{"formula": "LaLuO3", "sg": "P3m1", "xc": "PBE0@PBE", "calculated band-gap energy [eV]": 6.60, "observed": "LaLuO3 (Pnma): optical gap 5.6 eV (at an unstated temperature, on a single crystal)"}
{"formula": "InNbO2S2", "sg": "P21, No. 4", "xc": "PBEsol", "softest optical mode frequency at q = 0 (negative if unstable) [1/cm]": 66.61, "mean electronic dielectric constant ε_∞": 9.277, "static refractive index n(0) averaged over directions": 3.046}